Computed values

Crystal, Symmetry, System, measured, Theory, Remark, Result
Mg2AuSn, F-43m, -, -, r2SCAN, -, density 7.346 g/cm³; mean distance to the nearest neighbour 2.990 Å; lattice constant a 6.906 Å; mean distance from the Mg site to its 8 nearest neighbours 2.990 Å
CuAu-I-type Ga2AsSb, -, -, -, PBE+D3(BJ), doubtful, elastic constant C44 42.20 GPa; Poisson's ratio (Hill average) 0.267; Vickers hardness (empirical estimate) 4.762 GPa; longitudinal speed of sound in a polycrystal 4.316 km/s; transverse speed of sound in a polycrystal 2.435 km/s; elastic Debye temperature 271.4 K
Ag3PS4, I-42m, -, -, BLYP+D3(BJ), -, formation energy -0.26 eV per atom
monoclinic HfO2, P21/c, -, volume 11.53 Å³/atom (diffraction), r²SCAN+D3(BJ), -, volume 11.4 Å³ per atom
Zn2SeTe, P3m1, -, -, PBE, without LO-TO splitting, highest zone-center phonon frequency 197 cm⁻¹
GePb3, P2/m, -, -, PET-OMAD-S (machine-learned potential), -, lowest optical phonon at the zone centre (negative if imaginary) 17.71 cm⁻¹
tin diselenide (SnSe2), -, freestanding sheet, -, RPBE, -, electron affinity 4.90 eV
HfVN2, P-6m2, -, -, RPBE, doubtful: it includes the strain energy of another functional's geometry, formation energy -1.01 eV per atom
WMo, R-3m, on the lattice of NbMo, -, TPSS, -, calculated band gap 0.00 eV
Zr3GeO8, Cm, -, -, PBE, doubtful, hole mass (harmonic mean over directions) 8.659 m_e
thallium (Tl), Im-3m, -, volume 29.25 Å³/atom (diffraction), PBE, -, volume 31.4 Å³ per atom
In2S3, R-3m, -1% uniaxial strain along [1-100], "unstrained In2S3 (β, I41/amd): density 4.63 g/cm³ (300 K)", PBE+D3(BJ), -, lattice constant c 26.44 Å; density 4.917 g/cm³; mean distance to the nearest neighbour 2.572 Å; shortest distance from In to its first shell of neighbours 2.515 Å; longest distance from In to its first shell of neighbours 2.834 Å; mean transverse strain 0.317 %
Pd, Fm-3m, -, "density 12.02 g/cm³ (wrought metal), a = 3.891 Å (fcc)", PBE, -, density 11.49 g/cm³; mean distance to the nearest neighbour 2.791 Å; lattice constant a 3.947 Å; mean distance from the Pd site to its 12 nearest neighbours 2.791 Å
HfZrTi2S8, P3m1, (0001) in-plane biaxial strain of +3%, -, PET-MAD-S 1.6+D3(BJ) (machine-learned potential), -, volume 21.8 Å³ per atom
Hf2Zr3NbN6, P3m1, "+1.2% shear, axes [1-100] and [0001]", -, r2SCAN, -, calculated band gap 0.00 eV
C11b Hf2Cu, -, -, volume 18.64 Å³/atom (diffraction), r2SCAN, -, volume 18.5 Å³ per atom
Au2BiSbSe4, Cc, -, -, PBE, -, volume 32.1 Å³ per atom
MgCdZnO3, P3m1, (11-20) in-plane biaxial strain of +1%, -, PBE+D3(BJ), -, hole mass (harmonic mean over directions) 1.088 m_e
Mg3ZnTe4, Cmmm, +1.5% uniaxial strain along [001], -, HSE06@PBE, -, calculated smallest direct gap 0.815 eV
NbAg, Pmma, at the lattice parameters of MoAg, -, PBE+rVV10L, -, calculated band gap 0.00 eV
Na2MgSi2O6, R-3, -, -, MACE-MPA-0 (machine-learned potential), -, bulk modulus 56 GPa
Ga3AlSb4, Cm, -, -, PBEsol, doubtful: the gap is so narrow that the bands may be inverted, mean electron effective mass 0.02 electron masses
ScNi5, P6/mmm, +2.4% biaxial strain in the (10-10) plane, unstrained ScNi5 (P6/mmm): volume 12.34 Å³/atom (diffraction), SevenNet-0 (machine-learned potential), -, volume 13.1 Å³ per atom
AlGaSb2, P-4m2, -, -, PBEsol+D3, -, calculated smallest direct gap 0.629 eV